First-principles data

When KNaCrF5 [Cmcm] is calculated with DFT-r2SCAN, the highest spin magnetic moment among all atomic sites is 2.840 μ_B.
When rocksalt barium telluride [Fm-3m, cubic] (uniaxially strained by +3.6% along [001]) is calculated with rSCAN, the theoretical band-gap energy is 1.8 eV.
Measurements on unstrained ZnTe (F-43m) find a band gap of 2.39 eV (2 K). We ran DFT-r2SCAN on sphalerite zinc telluride (under biaxial strain of +2.4% in the (001) plane) and found that its theoretical band-gap energy is 1.6 eV.
We ran PET-OMAD-S+D3(BJ) (machine-learned potential) on Cd2Zr2P3Cl3 [C2/m] (+3% uniaxial strain along [001]) and found that its V/N is 21 Å³/atom.
We ran DFT-PBEsol on trigonal ordered InP0.5Sb0.5 [P3m1, trigonal] and found that its lowest optical phonon frequency at Γ (imaginary shown as negative) is 32.44 cm⁻¹.
When orthorhombic Co2PtSi6 [Immm, orthorhombic] is calculated with revPBE (remark: doubtful: it includes the strain energy of another functional's geometry), the formation energy from the elements is -0.4 eV/atom.
We ran PET-OMAD-S (machine-learned potential) on rhombohedral ordered Ta1.5Nb1.5Ge [R32, rhombohedral] and found that its c44 is 83.54 GPa.
When orthorhombic SnPb7S4Se4 [Cmmm, orthorhombic] (under biaxial strain of -1% in the (100) plane) is calculated with PET-MAD-S 1.6 (machine-learned potential), the V/N is 28 Å³/atom.
When wurtzite MgO [P63mc] (+1% biaxial strain in the (11-20) plane) is calculated with DFT-PBEsol, the directional harmonic mean hole mass ⟨1/m_h*⟩⁻¹ is 0.985 mₑ, the E(ε) − E(0) is 1.094 meV/atom and the half-trace of the in-plane stress tensor (compression negative) is 1.534 GPa.
When a sheet of Ag3Ga3Se2STe3 is calculated with DFT-PBE (remark: doubtful), the work function Φ is 5.2 eV.
We ran DFT-PBE on monoclinic VNbTiN3 [C2/m, monoclinic] and found that its density ρ is 6.636 g/cc, its average distance from each atom to its closest neighbor is 2.084 Å, its lattice parameter a is 5.254 Å, its b-axis length is 9.056 Å, its unit-cell parameter c is 5.210 Å and its conventional unit cell angle β is 109.3 degrees.
We ran DFT-r2SCAN on tetragonal ordered AgAl0.5Ga0.5Se2 [I-4, tetragonal] and found that its V/N is 25 Å³/atom.
When tetragonal AgLiClBr [P4/mmm, tetragonal] is calculated with MACE-MPA-0 (machine-learned potential), the V/N is 22 Å³/atom.
When monoclinic ordered Nb0.25Ta0.75P [Pm, monoclinic] is calculated with DFT-PBEsol, the V/N is 16 Å³/atom.
Experimentally, La2O3 (C-form, Ia-3) has an optical gap of 5.6 eV (film, onset of strong absorption, UV absorption edge). We ran HSE06@PBE on A-lanthanum oxide and found that its theoretical minimum vertical band gap is 5.763 eV.
We ran SevenNet-0 (machine-learned potential) on orthorhombic Al3CoWTi [Amm2, orthorhombic] (remark: doubtful: it relaxed to a cell whose proportions differ from the given one's by over 8%; without LO-TO splitting) and found that its highest phonon wavenumber at q = 0 (without LO–TO splitting) is 341 cm⁻¹.
We ran DFT-PBEsol on CdSiAs2 [R3m] (-2.4% biaxial strain in the (0001) plane) and found that its lattice strain Δd/d_0 of the (0001) planes is 1.756 %.
When KTlO2 [Fd-3m] is calculated with PBEsol+D3, the V/N is 28 Å³/atom.
We ran DFT-PBE on trigonal HfSiC2 [P3m1, trigonal] (remark: doubtful) and found that its directional harmonic mean hole mass ⟨1/m_h*⟩⁻¹ is 1.331 mₑ.
We ran DFT (LDA) on trigonal GaIn2N3 [P3m1, trigonal] ([1-100], [0001] shear strain component = +3%) and found that its E(ε) − E(0) is 2.170 meV/atom and its shear stress is 1.672 GPa.
When NaSr2SiI [P4mm] is calculated with DFT-r2SCAN (remark: doubtful: the gap is so narrow that the bands may be crossed or inverted), the theoretical band-gap energy is 0.1 eV.
We ran HSE06@PBE on InOF [Fddd] (+4.5% shear strain between [100] and [010]) and found that its theoretical band-gap energy is 3.0 eV.
We ran DFT-PBEsol on hexagonal YLaH6O6 [P-6, hexagonal] and found that its directional harmonic mean hole mass ⟨1/m_h*⟩⁻¹ is 0.991 mₑ.
When Pb4SnTe5 [C2/m] (-0.5% biaxial strain in the (100) plane) is calculated with MACE-MPA-0 (machine-learned potential), the V/N is 35 Å³/atom.